Experiment gives GaN (P63mc) a volume of 11.52 Å³/atom (diffraction).
Task: estimate the PET-OMAD-S+D3(BJ) (machine-learned potential) result for gallium nitride (GaN).
Answer: volume 11.2 Å³/atom

Q: What does LDA give for GeSi2O6 (space group C222) (+3% uniaxial strain along [001])?
A: The volume is 14.4 Å³/atom.